Computed values

At the rigid-ion Morse (force field) level, BaSrTi₂O₆ (No. 107) (uniaxially strained by +1.5% along [100]) shows a V/N of 13 A^3/atom.

According to GGA-PBEsol, VRe₃ (No. 65) has a V/N of 14 A^3/atom.

At the SevenNet-0 (machine-learned potential) level, Pb₅SiC₂ (No. 156) ((0001) biaxial strain, ε = +0.75%) shows a V/N of 24 A^3/atom.

According to MACE-MPA-0+D3(BJ) (machine-learned potential), NaNbO₃ (No. 160) has a V/N of 13 A^3/atom. When NaNbO3 (Pbcm) is measured, the volume is 11.89 Å³/atom (diffraction).

At the GGA-PBE level, In₄AlP₅ (No. 160) ((0001) biaxial strain, ε = -2%) shows a V/N of 24 A^3/atom.

According to MACE-MPA-0 (machine-learned potential), Sr₂TiSnO₆ (No. 87) ((100) biaxial strain, ε = -3%) has a V/N of 12 A^3/atom.

According to PBE+D3(BJ), γ-Mg₂SiO₄ has a V/N of 10 A^3/atom. Measurements on it find a volume of 9.36 Å³/atom (diffraction).

At the GGA-PBEsol level, Pb₆ZnS₇ (No. 166) shows a V/N of 24 A^3/atom.

At the GGA-PBEsol level, BaAu₂ (No. 191) shows a V/N of 27 A^3/atom. In experiments on BaAu2 (P6/mmm), the volume is 27.44 Å³/atom (diffraction).

At the MACE-MPA-0 (machine-learned potential) level, Ba₂HgB₂O₆ (No. 166) shows a V/N of 15 A^3/atom.

At the PBE+D3(BJ) level, InGa₃Se₂S₂ (No. 156) ((0001) biaxial strain, ε = +1%) shows a V/N of 25 A^3/atom.

At the DFT-LDA level, Ga₂AlAs₃ (No. 156) (uniaxially strained by +2% along [112̄0]) shows a V/N of 23 A^3/atom.